MACE-MPA-0 (machine-learned potential) run on MgHgAl₄O₈ (space group F4̄3m) finished: energy of formation = -2.67 eV per atom
DFT-PBEsol run on 4H-SiC (space group P63mc) finished: volume = 10.3 Å³ per atom [experiment: SiC (24-layer polytype, R3m): volume 10.37 Å³/atom (diffraction)]
RPBE run on WPt₃ (space group I4/mmm) finished: lowest optical phonon at the zone centre (negative if imaginary) = 90.95 cm⁻¹
DFT (LDA) run on YAlN2 (space group R-3m) finished: hole mass (harmonic mean over directions) = 0.461 m_e, shear modulus (Hill average) = 103.7 GPa, Young's modulus (Hill average) = 266.1 GPa, elastic constant C11 = 358.0 GPa, elastic constant C12 = 140.7 GPa